Calculations on WHfO₄ [P4/mmm] with LAK yield an enthalpy of formation of -2.7 eV/atom.

With DFT-PBE, we obtain for NiPd₂PtSi₄ [Pm] (at 1.5 GPa) an average DOS within approximately ±0.2 eV of the Fermi level of 0.282 states/eV per atom.

Calculations on Na4AsBr [I4/mmm] (-3% biaxial strain in the (001) plane) with DFT (LDA) yield an E_strained − E_unstrained of 7.756 meV/atom and a half-trace of the in-plane stress tensor (compression negative) of -1.606 GPa.

With EAM (force field), we obtain for beta-Ti3Au [Pm-3n] (+0.8% biaxial strain in the (001) plane) a lowest zone-center optical phonon frequency (negative if imaginary) of 53.48 cm⁻¹.

Calculations on rock-salt SnP [Fm-3m] with DFT-PBE yield a bulk elastic modulus of 75 GPa.

Calculations on Nb4WSi [P4/mcc] with DFT (LDA) yield a cell volume per atom of 17 Å3/atom.

With DFT-PBEsol, we obtain for ordered CdS₀.₅Te₀.₅ [R3m] a cell volume per atom of 29 Å3/atom.

Calculations on K₂Te₃ [Pnma] (+1.2% shear strain between [010] and [001]) with DFT-PBEsol yield an electron effective mass of 0.21 m₀.

With DFT-PBE, we obtain for PbHfSi₂O₈ [Pmmm] an enthalpy of formation of -2.1 eV/atom.

In the lab, PbTe (Fm-3m) shows a smallest direct gap of 0.32 eV (rocksalt, 300 K). With PW91+SOC, we obtain for B1 PbTe (remark: doubtful: the gap is so narrow that the bands may be crossed or inverted) a theoretical direct band gap of 0.136 eV.

Calculations on ordered Hf₀.₅Zr₀.₅S₂ [P2/m] (+1% biaxial strain in the (100) plane) with PBE+D3(BJ) yield an a of 5.720 Å, a b-axis lattice constant of 3.658 Å, a unit-cell edge length c of 6.332 Å, a crystal density of 4.988 g/cm3, a mean nearest-neighbour distance of 2.550 Å and a shortest bond length from Hf to its first coordination sphere of 2.546 Å.

With PBE+D3(BJ), we obtain for AlGaIn₃Sb₅ [Cm] (remark: doubtful: it includes the strain energy of another functional's geometry) an enthalpy of formation of 0.0 eV/atom.

With DFT-PBE, we obtain for NiCs₂F₆ [Fm-3m] a static dielectric constant κ of 5.

As measured, unstrained MnSrO3 (P63/mmc) has a volume of 11.64 Å³/atom (diffraction). With SevenNet-l3i5+D3(BJ) (machine-learned potential), we obtain for low-temperature 4H-MnSrO₃ (+3% biaxial strain in the (001) plane) (remark: not the ground state) a cell volume per atom of 13 Å3/atom.

With DFT-PBEsol, we obtain for NiSi₂ [Fm-3m] (-4.5% uniaxial strain along [001], other dimensions held) an average DOS within approximately ±0.2 eV of the Fermi level of 0.286 states/eV per atom, a ⟨v_F⟩ of 6.321 10⁵ m/s, an E_strained − E_unstrained of 17.30 meV/atom and a σ (uniaxial, tension positive) of -9.729 GPa.

With DFT-PBEsol, we obtain for PtCo₂Fe [P2/m] (+2.25% shear strain between [010] and [100]) an average DOS within approximately ±0.2 eV of the Fermi level of 0.913 states/eV per atom, a ⟨v_F⟩ of 2.967 10⁵ m/s, a spin polarization ratio near the Fermi energy of -59.69 %, a largest single-site spin moment (m_max) of 2.660 μ_B, an E_strained − E_unstrained of 2.421 meV/atom and a τ of 2.859 GPa.